wurtzite HgSe [P63mc], (10-10) surface, 15.1 Å film
functional: HSE06 hybrid DFT
CBM depth below vacuum: 4.9 eV

Rh₃Te₄ [C2/m], (001) slab, d_slab = 11.9 Å
functional: DFT (PBEsol)
surface formation energy: 1.2 J m-2

Hf₂TiS₆ [C2/m], nanosheet, 2 monolayers
functional: DFT-LDA
remark: doubtful: the cells may differ in a second way, such as a distortion that only some of them made, so their differences needn't come from the stated change
harmonic mean of the directional hole effective masses: 0.203 m0

wurtzite SiGe, (11-20) slab, H-passivated thin film, t = 3.9 Å
functional: DFT (PBE)
surface energy referenced to the bulk and molecular H₂: 0.221 J m-2

Nb₂SiC [P4/mmm]
functional: PET-OMAD-S (machine-learned potential)
bulk modulus B0: 207 GPa

Na₂PtC₂ [P-3m1], (11-20) slab, d_slab = 9.1 Å
functional: r2SCAN meta-GGA
CBM depth below vacuum: 3.1 eV

HfZrTi₂O₈ [Pm]
functional: DFT (PBEsol)
average volume per atom: 18 Å³/atom

wurtzite cuprous chloride
functional: MACE-MPA-0 (machine-learned potential)
average volume per atom: 20 Å³/atom
expt.: volume = 21.25 Å³/atom (diffraction)